First-principles data

DFT-PBEsol predicts that Sc$_{2}$BiS (R$\bar{3}$m, no. 166) has an electronic DOS in a window of about ±0.2 eV centered on the Fermi energy of 0.611 states/eV per atom and a mean Fermi speed of 3.931 10⁵ m/s. PET-MAD-S 1.6 (machine-learned potential) gives TaPt$_{6}$Pb (P4/mmm, no. 123) a heat of formation of -0.47 eV/atom. PET-OMat-S (machine-learned potential) gives Ni$_{6}$AgAl$_{2}$ (Fmmm, no. 69) (remark: without LO-TO splitting) an ω$_{max}$(Γ) of 341 cm-1. HISS gives AsCF5N2OS2 (P21/c) a computed bandgap energy of 4.44 eV. SCAN gives C$_{6}$H$_{4}$S$_{4}$ (P$\bar{1}$, no. 2) (at a pressure of 4.5 GPa) a hole effective mass m$_{h}$* harmonically averaged over directions of 1.613 mₑ. hybrid DFT (HSE06) gives PbMnCdF$_{6}$ (P312, no. 149) (at the lattice parameters of PbMnZnF$_{6}$) a computed bandgap energy of 3.61 eV. In the lab, Co0.75Se (alloy, γ) shows a formation enthalpy of -71.4 kJ/mol (873 K result recalculated to 298 K with estimated heat capacity, isopiestic vapour pressure). DFT-PBEsol gives spinel Co3Se4 (Fd-3m) a heat of formation of -0.34 eV/atom. hybrid DFT (HSE06) gives GeBi$_{2}$S$_{2}$Te$_{2}$ (Pmm2, no. 25) (at a pressure of 0.5 GPa) a V/N of 30.3 Å³/atom. evGW0@r2SCAN gives RbSrCl3 (R-3) a computed E$_{g}$^dir of 8.330 eV. DFT (r2SCAN) predicts that HfSi$_{3}$C$_{4}$ (Amm2, no. 38) (Pm-type ordering) has an absorption edge at α = 10 μm⁻¹ of 2.995 eV, a 589 nm reflectivity of 28.66 %, a refractive index at a wavelength of 589 nm of 3.304, an Im(ñ) at 589 nm of 0.026, a refractive index at a wavelength of 193 nm of 2.774 and an Im(ñ) at 193 nm of 2.020. PET-OMat-S (machine-learned potential) gives Zr$_{2}$TaC$_{2}$ (C2/c, no. 15) a bulk elastic modulus of 172 GPa. PBE0 predicts that CdPb$_{4}$S$_{3}$Se$_{2}$ (I4/mmm, no. 139) has a computed bandgap energy of 1.77 eV. When unstrained Ru (P63/mmc) is measured, the volume is 13.57 Å³/atom (diffraction). GFN1-xTB (tight binding) gives face-centered cubic ruthenium ((111)-plane biaxial strain: -0.5%) a V/N of 14.0 Å³/atom. hybrid DFT (HSE06) predicts that BAl3P3As (P3m1) has a density of 2.865 g/cm³, an average nearest-neighbor distance of 2.238 Å, a unit-cell parameter a of 3.728 Å, a lattice constant c of 12.50 Å and an average distance from the B site to its 4 nearest neighbors of 2.177 Å. optB86b-vdW predicts that Mn2Co3Si (P63/mmc) has a net magnetic moment μ of 1.69 Bohr magnetons per atom. In experiments on unstrained Pb3O4 (red lead, P42/mbc), the band gap is 2.25 eV. HSEsol+SOC predicts that red lead (Pb$_{3}$O$_{4}$) (Pbam, no. 55) (-0.5% strain applied along the [100] axis) has a computed bandgap energy of 1.91 eV. hybrid DFT (HSE06) predicts that K$_{2}$SrZn$_{2}$Se$_{3}$S (P1, no. 1) (P1-type order, 41% pairs of dissimilar atoms) has an energy difference ΔE with respect to the Cm ordered configuration of -5.310 meV/atom. TM gives Ca$_{3}$Ga$_{3}$Si$_{2}$SbO$_{14}$ (P321, no. 150) (remark: doubtful: it includes the strain energy of another functional's geometry) a heat of formation of -2.57 eV/atom. DFT (r2SCAN) gives W$_{2}$Fe$_{6}$SiGe$_{3}$ (I4mm, no. 107) ((001)-plane biaxial strain: -1.2%) a unit-cell parameter a of 3.881 Å, a lattice constant c of 18.45 Å, a density of 11.34 g/cm³, an average nearest-neighbor distance of 2.420 Å, a shortest bond length from Ge to its first coordination sphere of 2.360 Å and a longest Ge–X distance (X = first-shell neighbor) of 2.450 Å. DFT (r2SCAN) gives TiNi$_{6}$Pb (P4/mmm, no. 123) (at the lattice parameters of TiNi$_{6}$Ge) a single-crystal elastic constant C33 of 382.9 GPa, a single-crystal elastic constant C44 of 149.3 GPa, a ν (Hill average) of 0.324, a longitudinal sound velocity v$_{l}$ (polycrystalline) of 6.284 km/s, a polycrystalline transverse sound velocity of 3.209 km/s and a Debye temperature Θ$_{D}$ from the average sound velocity of 478.4 K. As measured, unstrained Mg4Ta2O9 (P-3c1) has a volume of 10.82 Å³/atom (diffraction). SevenNet-l3i5 (machine-learned potential) gives corundum-type Mg$_{4}$Ta$_{2}$O$_{9}$ ((11$\bar{2}$0)-plane biaxial strain: +1%) a V/N of 11.3 Å³/atom. M06-SX predicts that MoS3 (P-421m) has a computed bandgap energy of 0.00 eV. BLYP gives NiAu2AgIn2 (R3m) an electronic DOS in a window of about ±0.2 eV centered on the Fermi energy of 0.517 states/eV per atom. PET-MAD-S 1.6 (machine-learned potential) predicts that LaAlTeSe (Pm) has a V/N of 27.9 Å³/atom.